| crystal | space group | observed | functional | result |
|---|---|---|---|---|
| orthorhombic TaTlS3 | Pnma | band gap = 0.78 eV (chain structure of edge-sharing double octahedra, powder, optical measurement) | DFT (PBE) | theoretical least direct gap 0.64 eV |
| α-GeTe | R3m | density = 6.2 g/cm³ (rhombohedral, low-temperature, experimental density) | r²SCAN+D4 | density 5.94 g/cm³; energy above competing phases 20 meV/atom |
| monoclinic Pb3TlSrCs3 | P21/m | - | r2SCAN meta-GGA | energy of formation -0.39 eV per atom |
| Tl3PS4 | Cmcm | Tl3PS4 (Pnma): volume = 26.53 Å³/atom (diffraction) | r2SCAN meta-GGA | volume 27.5 Å³ per atom |